DFT results

Formula & Space group & Theory & Volume [Å3/atom] & measured \\
\hline
CeZrRe3Ru & P-3m1 & PBE & 18.1 & - \\
Mn3InC & Pm-3m & r2SCAN & 13.6 & - \\
Tl2CuCoCl6 & C2/m & r2SCAN+rVV10 & 22.9 & - \\
As4XeKrO6 & F-43m & vdW-DF3-opt2 & 25.4 & - \\
Th2O2NF & R3m & HSE06 & 14.9 & - \\
TaVO5 & Pnma & r2SCAN & 16.4 & volume 16.19 Å³/atom (diffraction) \\
CdPdTe & F-43m & PBE & 23.3 & - \\
CaHPO4 & Cc & PBEsol & 10.8 & CaHPO4 (P1): volume 11.05 Å³/atom (diffraction) \\
ThRuAl & P-62m & r2SCAN & 20.2 & - \\
CaZnOS & P6_3mc & r2SCAN & 17.3 & - \\
Hf2Pd & I4/mmm & r2SCAN+rVV10 & 19.0 & volume 19.48 Å³/atom (diffraction) \\
Ag2HgO2 & P4_32_12 & r2SCAN & 16.2 & volume 16.05 Å³/atom (diffraction) \\